Crystal  Symmetry  System  Functional  Remark  Result  experiment
Cd2SnO4  -  (010)-oriented film, ca. 10 Å thick, outermost cadmium exchanged for zinc  PBE  -  IP 6.8 eV  -
KO3Cl phase II  -  (11-20) face, d_slab = 8.6 Å  HSE06@PBE  -  theoretical energy gap 6.7 eV  bulk KO3Cl (P21/m): band gap = 8.0 eV (reflection and photoemission yield spectra)
BaSnS2  -  (010)-oriented film, ca. 12 Å thick, outermost barium exchanged for calcium  PBEsol  -  theoretical energy gap 1.7 eV  -
HfO2  P42/nmc, No. 137  neutral Hf monovacancy, supercell of 24 atoms  HSE06@PBE  -  theoretical max. energy gap near E_F 3.535 eV; theoretical occupied-unoccupied gap 1.533 eV; total spin moment m_s of the cell 4 Bohr magnetons; maximum atom-resolved spin moment 0.413 Bohr magnetons  undoped HfO2 (monoclinic, P21/c): band gap = 5.8 eV
ordered CdSe0.5Te0.5  P3m1, No. 156  Bi on the Te site, site fraction 1/9  PET-OMat-S (machine-learned potential)  -  substitutional energy 1.8 eV  -
Ti2ZrNbSi8  Cm, No. 8  -  r²SCAN  -  theoretical density 4.666 g/cm^3; nearest-neighbor distance averaged over all atoms 2.513 Å; lattice parameter a 7.137 Å; cell parameter along the b axis 7.206 Å; c-axis lattice parameter 7.207 Å; lattice angle β of the conventional cell 104.3 degrees  -
BiScAl2O6  R3, No. 146  neutral Li interstitial, supercell of 40 atoms  rSCAN  doubtful: the moment doesn't fit the electron count, so bands are partly filled on this k-mesh  total spin moment m_s of the cell 0.718 Bohr magnetons; maximum atom-resolved spin moment 0.103 Bohr magnetons  -
GeSi2  C2/m  neutral Ge vacancy, under -3% of biaxial strain in the (001) plane ({311} on the underlying cubic axes), 36-atom cell, Ge-rich  PBEsol  -  defect formation enthalpy ΔH_f 2.5 eV  -
Sb2SSeTe  P-1  P substituting for S, 1 in 6  PET-OMat-S+D3(BJ) (machine-learned potential)  -  substitutional energy 1.0 eV  -
Na2PdC2  P-3m1  under -2% of biaxial strain in the (0001) plane (on the ordered crystal's own axes)  r²SCAN  -  theoretical max. energy gap near E_F 0.923 eV; theoretical occupied-unoccupied gap 0.923 eV  unstrained Na2PdC2 (P-3m1): smallest direct gap = 2.09 eV (powder, diffuse reflectance)
Nb3As3IBr2  Cm, No. 8  -  MACE-MPA-0 (machine-learned potential)  doubtful: the cell and its end members may not have kept one structure  energy relative to the composition-weighted average of NbAsI and NbAsBr in their Cm forms 31.16 meV per atom  -
Sn6Ge3Si5  P1, No. 1  Al on the Sn site (site 5 of 6), site fraction 1/12  r²SCAN  doubtful  average DOS within approximately ±0.4 eV of the Fermi level 0.091 states/eV per atom  -
BaSnF6  R-3, No. 148  Bi on the Sn site, site fraction 1/4  PBEsol  -  lattice parameter a 6.321 Å; c-axis lattice parameter 15.95 Å; average distance from the impurity site to the 6 nearest atoms 2.137 Å; ΔV_atom/V_atom 4.826 %  -
HfSiC2  R3m, No. 160  -  PBEsol  -  theoretical max. energy gap near E_F 1.174 eV; theoretical occupied-unoccupied gap 1.174 eV  -
BiSbS3  P21/m, No. 11  2D slab, 1 layer thick  LDA  doubtful  orientationally averaged effective hole mass (harmonic average) 0.776 m_e  -
TiN  -  (001) face, d_slab = 10.4 Å  rev-vdW-DF2  doubtful: it includes the strain energy of another functional's geometry  specific surface energy 1.6 J/m2  -